DFT results

Calculations on monoclinic Bi$_3$NaSe$_5$ (C2/m) with HSE06 yield a theoretical E$_{gap}$ of 1.35 eV.
Calculations on cubic Fe$_{20}$Ge$_3$B$_6$ (Fm$\bar{3}$m) (elements: metals) with r2SCAN yield a minimum swap energy ΔE$_{swap}$ over pairs of unlike atoms of 0.45 eV.
Calculations on LaCuO2 (P63/mmc) with r2SCAN yield a formation energy from the elements of -2.50 eV/atom.
Calculations on orthorhombic GeS$_2$ (Fdd2) with HSE06 yield a theoretical E$_g$ (direct) of 3.60 eV, a theoretical E$_g$^SOC of 3.54 eV, a volumetric mass density of 2.62 g/cm^3 and a decomposition energy (negative if stable) of 5 meV atom⁻¹. In experiments on it, the density is 3.01 g/cm³ (orthorhombic, 298 K). In experiments on GeS2 (amorphous), the optical gap is 3.15 eV.
Calculations on cubic Ni$_2$LiSb (Fm$\bar{3}$m) with HSEsol yield a theoretical E$_{gap}$ of 0.00 eV.
With G0W0@r2SCAN (with r2SCAN's spin-orbit coupling added), we obtain for monoclinic Sn$_2$Ba$_3$As$_4$ (P2$_1$/c) a theoretical direct QP gap (G₀W₀+SOC) of 1.51 eV and a theoretical energy difference between the lowest direct and fundamental quasiparticle gaps (G₀W₀ including spin–orbit coupling) of 0.10 eV.
With r2SCAN, we obtain for tetragonal ThGeTe (I4/mmm) an elastic shear modulus of 46 GPa and a modulus of elasticity of 116 GPa.
Calculations on monoclinic CuMg(OH)4 (C2/c) with r2SCAN+U+rVV10 yield a volumetric mass density of 3.02 g/cm^3 and a decomposition energy (negative if stable) of 34 meV atom⁻¹.
With r2SCAN+rVV10, we obtain for trigonal Dy$_3$CdO$_2$B$_2$H$_8$Br$_4$F (P3) (remark: 4f moments left out) a net magnetic moment μ of 0.00 μB/atom.
With r2SCAN+D4, we obtain for a (10$\bar{1}$2)-oriented surface of trigonal Sb$_8$Te (P$\bar{3}$m1) a work function of 4.56 eV.
With r2SCAN+rVV10, we obtain for a (123)-oriented surface of kesterite ZnAg$_2$SiS$_4$ a surface energy per unit area of 0.69 J/m2.
With HSE06, we obtain for Cs2Li2SeS (P4/nmm) a net magnetic moment μ of 0.00 μB/atom.
With r2SCAN, we obtain for a (01$\bar{1}$2)-oriented surface of rhombohedral Al$_2$BeO$_4$ (R$\bar{3}$) a surface energy per unit area of 1.66 J/m2.
Calculations on TaPd2Cu (I4/mmm) with r2SCAN yield an elastic shear modulus of 71 GPa and a modulus of elasticity of 192 GPa.
Calculations on orthorhombic PrFrF$_4$ (Pnma) with r2SCAN+rVV10 yield an average volume per atom of 17.9 Å³ per atom.
With r2SCAN, we obtain for triclinic Be$_7$HgTe$_8$ (P1) a formation energy from the elements of -0.41 eV/atom.
Calculations on orthorhombic ordered In$_{0.5}$Al$_{1.5}$O$_3$ (Pna2$_1$) with mBJ yield a theoretical minimum direct gap minus fundamental gap with the modified Becke–Johnson potential of 0.00 eV.
Calculations on orthorhombic Cu$_2$BaSi (Pmmn) with r2SCAN yield a volumetric mass density of 5.75 g/cm^3, a decomposition energy (negative if stable) of 6 meV atom⁻¹, a cohesive energy of the solid of 3.91 eV/atom and a Fermi-level density of states of 0.28 per eV per atom.
Calculations on rhombohedral GaTe (R3m) with HSE06+D3 yield a theoretical E$_{gap}$ of 0.63 eV. When GaTe (C2/m) is measured, the band gap is 1.65 eV (micro-photoluminescence).
With r2SCAN, we obtain for Lu3Y3NiCuGe4 (P2/c) an average volume per atom of 21.6 Å³ per atom.
With HSEsol, we obtain for Ba24AuIn15P32 (P1) a theoretical E$_{gap}$ of 0.55 eV.
Calculations on OsGe20Te2 (P-3m1) with r2SCAN+rVV10 yield an average volume per atom of 23.1 Å³ per atom.
With r2SCAN+rVV10, we obtain for a (10$\bar{1}$4)-oriented surface of rhombohedral SrGeB$_2$O$_6$ (R$\bar{3}$) an ionisation potential from a semi-local functional of 7.29 eV and an EA (semi-local DFT) of 1.95 eV.
With r2SCAN, we obtain for triclinic V$_2$Cr$_2$Tl$_3$KCl$_{10}$F$_2$ (P1) (remark: the magnetic order is undecided) a maximum magnetic moment on an individual atom of 3.33 μ_B, a magnetisation μ$_{0M}$ of 0.00 T and an energetic preference for ferromagnetism over the lowest-lying alternative ordering of -89 meV per magnetic atom.